formula, space group, case, observed, theory, remark, result
HgZn5Te6, P3m1, -, -, AM05, doubtful: it includes the strain energy of another functional's geometry, formation energy from the elements -0.33 eV/atom
SnSi2C3, I-4m2, +2.4% biaxial strain in the (001) plane, -, revPBE, -, electron effective mass m* 0.30 m₀
TaNbC2, P-6m2, -, -, r²SCAN, -, atomic volume 13.1 Å^3/atom
Al2InGaO6, R3, +1.6% uniaxial strain along [11-20], -, HSE06@PBE, -, computed lowest direct bandgap 4.707 eV
rubidium-intercalated graphite (RbC8), -, -1.2% uniaxial strain along [010], -, PET-OMAD-S (machine-learned potential), -, atomic volume 13.1 Å^3/atom
NiPtCo6Fe6, P4mm, at 8 GPa, -, LDA, -, "near-Fermi-level density of states (DOS, window half-width ≈ 0.4 eV) 1.004 states/eV per atom; spin polarization ratio near the Fermi energy -56.24 %; maximum local spin moment 2.663 Bohr magnetons"
Si2CGe, P3m1, -0.5% biaxial strain in the (0001) plane, -, GGA-PBEsol, -, ε_zz (z normal to the (0001) plane) 0.352 %
AlGaHg2O4, P-3m1, -, -, GGA-PBEsol, -, density 9.266 g cm⁻³; mean nearest-neighbour distance 2.062 Å; cell parameter a 2.951 Å; cell parameter along the c axis 13.35 Å; ⟨d⟩ from the Hg site to its 2 NNs 2.360 Å
CdCaC2O6, R-3, +0.5% biaxial strain in the (10-10) plane, -, GGA-PBEsol, -, cell parameter along the c axis 16.57 Å; density 3.804 g cm⁻³; mean nearest-neighbour distance 1.500 Å; shortest Ca–neighbor distance in the first coordination shell 2.344 Å; distance from Ca to its farthest first-shell neighbor 2.350 Å; ε_zz (z normal to the (10-10) plane) -0.489 %
cubic indium(III) phosphide, F-43m, +2% biaxial strain in the (001) plane, -, Vashishta (force field), -, lowest zone-centre optic mode frequency (negative when imaginary) 304.3 cm⁻¹
A15 Ti3Sb, -, -3% uniaxial strain along [110], unstrained Ti3Sb (Pm-3n): volume = 17.76 Å³/atom (diffraction), GGA-PBE, -, atomic volume 17.7 Å^3/atom
AlB3P4, Imm2, -, -, r²SCAN, doubtful, "near-Fermi-level density of states (DOS, window half-width ≈ 0.2 eV) 0.035 states/eV per atom"
MoTa2VO8, Cm, +1% biaxial strain in the (001) plane, -, PET-OMat-S (machine-learned potential), -, atomic volume 14.1 Å^3/atom
Mo2SSe3, P3m1, +2% biaxial strain in the (0001) plane, -, r2SCAN+D3(BJ), -, atomic volume 20.4 Å^3/atom
ZrHf3CAs3, Amm2, -, -, r²SCAN, -, computed band gap 0.00 eV
K2TaNbO6, R3m, at 4 GPa, -, revPBE, -, electron effective mass m* 0.48 m₀
moissanite-6H (silicon carbide), -, -, "band gap = 2.86 eV (α (mainly 6H), 298 K)", GW (G0W0@PBE), -, computed band gap 2.86 eV
TmYAg2, Fm-3m, +1.5% biaxial strain in the (111) plane, -, GGA-PBE, -, "near-Fermi-level density of states (DOS, window half-width ≈ 0.2 eV) 2.384 states/eV per atom; average v_F 1.563 10⁵ m/s; spin polarization ratio near the Fermi energy -72.46 %; maximum local spin moment 1.325 Bohr magnetons; strain energy 3.721 meV atom⁻¹; mean in-plane stress (negative in compression) 1.660 GPa"
TaLaCa2N4, I-4m2, -, -, GGA-PBEsol, -, density 6.730 g cm⁻³; mean nearest-neighbour distance 2.248 Å; cell parameter a 4.706 Å; cell parameter along the c axis 10.16 Å; avg. 1NN shell distance (Ca site) 2.408 Å
Al4GaAs5, R3m, -, -, GGA-PBEsol, -, electron effective mass m* 0.09 m₀
hafnium monosilicide, Cmmm, on the lattice of TiSi, -, AM05, -, average v_F 6.953 10⁵ m/s
perovskite cesium cadmium fluoride, -, "+3% biaxial strain in the (111) plane, other dimensions held", -, r²SCAN, -, electron effective mass m* 0.43 m₀
TiHfSr2O6, I4/m, +1% biaxial strain in the (110) plane, -, MACE-MPA-0 (machine-learned potential), -, strain energy 2.775 meV atom⁻¹; mean in-plane stress (negative in compression) 3.334 GPa
AgCo, P3m1, -0.5% biaxial strain in the (0001) plane, -, SevenNet-l3i5 (machine-learned potential), -, atomic volume 14.3 Å^3/atom